DFT results

| crystal | space group | case | theory | remark | highest zone-center phonon frequency [cm⁻¹] | experimental value |
|---|---|---|---|---|---|---|
| SrAg4CaO4 | C2 | - | MACE-MPA-0 (machine-learned potential) | without LO-TO splitting | 498 | - |
| orthorhombic HYO2 | Pmn2_1 | - | DFT-PBEsol | without LO-TO splitting | 2683 | - |
| EuPdAgAs2 | P4/nmm | - | MACE-MPA-0 (machine-learned potential) | without LO-TO splitting | 196 | - |
| ZB InAs | - | (110) plane strained biaxially by +1.5% | DFT-r2SCAN | without LO-TO splitting | 205 | unstrained InAs (zincblende, F-43m): highest zone-centre phonon = 217.4 cm⁻¹ (300 K, polarized micro-Raman) |
| monoclinic ordered Hg0.25Zn0.75S | Pm | - | DFT-PBEsol | without LO-TO splitting | 340 | - |
| hexagonal Sc4LiPb | P-6m2 | - | SevenNet-0 (machine-learned potential) | without LO-TO splitting | 200 | - |
| rhombohedral SrAl2ZrO6 | R32 | - | SevenNet-l3i5 (machine-learned potential) | without LO-TO splitting | 752 | - |
| ordered ZrNCl0.5Br0.5 | - | isolated sheet | DFT (LDA) | without LO-TO splitting | 660 | - |
| orthorhombic TaW | Cmmm | - | DFT-PBEsol | without LO-TO splitting | 199 | - |
| Mg2Zn2Se3Te | P3m1 | - | PET-MAD-S 1.6 (machine-learned potential) | without LO-TO splitting | 330 | - |
| InAlPAs | R3m | -1.5% biaxial strain in the (0001) plane, other dimensions held | GFN1-xTB (tight binding) | without LO-TO splitting | 419 | - |
| hexagonal InGaO3 | P6_3/mmc | - | PW91 | without LO-TO splitting | 633 | - |
| tetragonal Ba2CrNiO6 | P4/mmm | - | PET-OMat-S (machine-learned potential) | doubtful: it relaxed to a cell whose proportions differ from the given one's by over 8%; without LO-TO splitting | 649 | - |
| trigonal Mg3SeTe2 | P-3m1 | - | DFT-PBEsol | without LO-TO splitting | 290 | - |
| Ti3V3Al2C4 | P3m1 | - | PET-OMAD-S (machine-learned potential) | without LO-TO splitting | 671 | - |
| rocksalt TaC | - | - | DFT-PBE | without LO-TO splitting | 549 | - |
| orthorhombic HfNb3O8 | Immm | - | MACE-MPA-0 (machine-learned potential) | without LO-TO splitting | 567 | - |
| cubic Li2Pb | Fm-3m | - | DFT-PBEsol | without LO-TO splitting | 269 | - |
| MgZnO2 | R3m | -1.2% biaxial strain in the (0001) plane | DFT-PBEsol | without LO-TO splitting | 549 | - |
| rocksalt LaAs | Fm-3m | +1% [111] uniaxial strain | PET-OMAD-S (machine-learned potential) | without LO-TO splitting | 114 | - |
| orthorhombic Pb3S2Se | Immm | -1.5% [100] uniaxial strain | PET-MAD-S 1.6 (machine-learned potential) | without LO-TO splitting | 203 | - |
| β-InSe | P6_3/mmc | -4.5% biaxial (0001) strain at constant perpendicular cell length | PBE+D3 | without LO-TO splitting | 243 | unstrained InSe (P63/mmc): highest zone-centre phonon = 227 cm⁻¹ (micro-Raman at room temperature) |
| orthorhombic LuNbO4 | Cmmm | - | MACE-MPA-0 (machine-learned potential) | without LO-TO splitting | 755 | - |
| monoclinic ordered Ge0.75Si0.25 | P2/m | - | PET-OMat-S (machine-learned potential) | without LO-TO splitting | 439 | - |